Simulation summary

cubic BaPbO3 (Pm-3m) | r2SCAN+rVV10 | volume 15.6 Å³ per atom; vs measured: BaPbO3 (C2/m): volume 15.47 Å³/atom (diffraction)
orthorhombic Ca3Ru2O7 (Cmc2_1) | DFT (r2SCAN) | elongation of the equilibrium shape 1.01 | flatness of the equilibrium shape 1.31 | share of the equilibrium shape on its main form of face 40 % | mean surface energy of the equilibrium shape 1.155 J/m² | formation energy of a 5 nm particle -2.140 eV per atom | sphericity of the equilibrium shape 0.88
orthorhombic NbVO4 (Pbcn) | hybrid DFT (HSE06) | volume 10.7 Å³ per atom
tetragonal MgAl2Te4 (I-4), (102) slab | r2SCAN+rVV10 | surface energy 0.57 J/m²
tetragonal LiMnZn6 (P4/mmm), (112) slab | DFT (r2SCAN) (remark: on (112), next to Li and Zn) | energy of H2O's fragments side by side in r2SCAN -0.90 eV
monoclinic Si32C32O (Cm), non-spin-polarized | DFT (r2SCAN) | volume 10.3 Å³ per atom
Mn6Co5Ga (P3m1) | DFT (r2SCAN) | density 8.04 g/cm³ | energy above competing phases 50 meV/atom | cohesive energy 3.99 eV/atom | states at Fermi level 0.48 per eV per atom
triclinic Mg3Al4Mo(HPO4)4(PO4)4·8H2O (P1) | DFT (r2SCAN) | volume 10.0 Å³ per atom
tetragonal MgZnSn2As4 (I-4), iron in an interstitial position (Fe_i) | the study of a defect (r2SCAN+rVV10, against HSE06's band edges) | defect's formation energy in mid-gap, under the growth that favours it 1.87 eV | interstitial's formation energy in mid-gap, from its element 1.82 eV
Mo3Al2N (P4132), (111) surface | DFT (r2SCAN) | surface energy 2.03 J/m²
cubic MoZn (Fd-3m) | DFT (r2SCAN) | calculated band gap 0.00 eV
rhombohedral Sr7Zr(BO3)6 (R-3) | DFT (r2SCAN) | volume 13.3 Å³ per atom
tetragonal Fe3Ni13 (P4/mmm) | DFT (r2SCAN) | bulk modulus 212 GPa
cubic Sn6SiO8 (F-43m) | DFT (r2SCAN) | electronic permittivity by r2SCAN 5.02
alpha-KNO3 (Pnma), (100) surface | band alignment in G0W0 (on r2SCAN's bands) (remark: about 0.5 eV less on a face of like energy) | ionisation energy by G0W0 at the most stable face 9.10 eV | electron affinity by G0W0 at the most stable face 1.47 eV
monoclinic Dy2O3 | a learned potential, on slabs that it relaxed and DFT didn't | mean surface energy of the equilibrium shape, from slabs that a learned potential relaxed and DFT didn't 1.11 J/m² | share of the equilibrium shape on its main form of face, from slabs that a learned potential relaxed and DFT didn't 26 % | flatness of the equilibrium shape, from slabs that a learned potential relaxed and DFT didn't 1.28 | elongation of the equilibrium shape, from slabs that a learned potential relaxed and DFT didn't 1.01 | sphericity of the equilibrium shape, from slabs that a learned potential relaxed and DFT didn't 0.886
hexagonal YCoNi4 (P-6m2) | DFT (r2SCAN) (remark: the magnetic order is undecided) | magnetic moment 0.53 μB per atom
cubic Ba24MnVW6O48 (Fm-3m), non-spin-polarized | hybrid DFT (HSE06) | density 6.43 g/cm³
MoP (P-6m2), (10-11) surface | RPBE | adsorption energy of N by RPBE -0.23 eV
cubic Pb16Ti15WO48 (Fm-3m) | r2SCANh | volume 12.1 Å³ per atom
rhombohedral HoSbTe3 (R-3m) | r2SCAN+D4 (remark: 4f moments left out) | magnetic moment 0.00 μB per atom
orthorhombic Sc2NiSi (Amm2) | r2SCAN+rVV10 | magnetic moment 0.00 μB per atom
monoclinic Ca2WO5 (P2_1/c) | hybrid DFT (HSE06) | volume 12.9 Å³ per atom
tetragonal Cd5OS4 (I-4) | r2SCAN+rVV10 | formation energy -0.85 eV per atom